KF2H [R-3m] by SevenNet-0 (machine-learned potential) → volume per atom 18 Å³ per atom [experiment: KF2H (I4/mcm): volume 13.68 Å³/atom (diffraction)]
CoNiCu3 [Fmm2], Fmm2 site ordering by r²SCAN → volume per atom 11 Å³ per atom
Pb7Si [P-4m2] by SevenNet-0 (machine-learned potential) (remark: doubtful: it relaxed to a cell whose proportions differ from the given one's by over 8%) → volume per atom 40 Å³ per atom
Si3C2Ge [C222], at 6 GPa by r²SCAN → volume per atom 13 Å³ per atom
U2NiAgSn2 [P-6m2] by SOGGA11 (remark: doubtful) → volume per atom 21 Å³ per atom
Hf2SnO [Cc] by r²SCAN → volume per atom 18 Å³ per atom
high tridymite (SiO2) by rigid-ion Morse (force field) → volume per atom 17 Å³ per atom [experiment: volume 15.23 Å³/atom (diffraction)]
Mg5Zr3 [I4/mmm], -4.5% (001) biaxial strain by MACE-MPA-0 (machine-learned potential) → volume per atom 21 Å³ per atom
CSe2 [P42/mnm], at p = 0.5 GPa by HSE06+D3 → volume per atom 31 Å³ per atom
CdHgZn2Te4 [Pm], +1.2% (001) biaxial strain by PET-OMat-S (machine-learned potential) → volume per atom 33 Å³ per atom
SrAg4Zn [P-6m2], +2% (0001) biaxial strain by HSE → volume per atom 22 Å³ per atom
Ti5Ta [Amm2] by r²SCAN → volume per atom 18 Å³ per atom
GeSb4Se7 [P-3m1] by vdW-DF3-opt2 → volume per atom 26 Å³ per atom
CrCo3 [Pmmm] by TM (remark: doubtful) → volume per atom 10 Å³ per atom
SrNiO3 [P63mc] by PET-MAD-S 1.6 (machine-learned potential) → volume per atom 12 Å³ per atom
SnGe14Si [R3m] by PET-MAD-S 1.6 (machine-learned potential) → volume per atom 24 Å³ per atom
GaSc2N3 [Cmcm], Cmcm order with 22% unlike pairs by PET-MAD-S 1.6 (machine-learned potential) → volume per atom 12 Å³ per atom
AlGa3TeSeS2 [P1], P1 site ordering, fraction of unlike pairs = 0% by MACE-MPA-0+D3(BJ) (machine-learned potential) → volume per atom 24 Å³ per atom
Ti2Ni4CdGa [P4/mmm] by HSEsol → volume per atom 13 Å³ per atom
Co3Fe5 [Pmm2] by SevenNet-0 (machine-learned potential) (remark: doubtful: it relaxed to a cell whose proportions differ from the given one's by over 8%) → volume per atom 10 Å³ per atom
NiGe [C2/m], +1.5% biaxial strain in the (001) plane by MACE-MPA-0 (machine-learned potential) → volume per atom 14 Å³ per atom [experiment: unstrained NiGe (Pnma): volume 13.40 Å³/atom (diffraction)]
GeSi5 [P-3m1] by PET-OMAD-S (machine-learned potential) → volume per atom 20 Å³ per atom
Sc2PtCu2 [I4/mmm] by vdW-DF3-opt2 → volume per atom 16 Å³ per atom
RhPtAgAl [F-43m], at p = 5 GPa by PET-MAD-S 1.6 (machine-learned potential) → volume per atom 15 Å³ per atom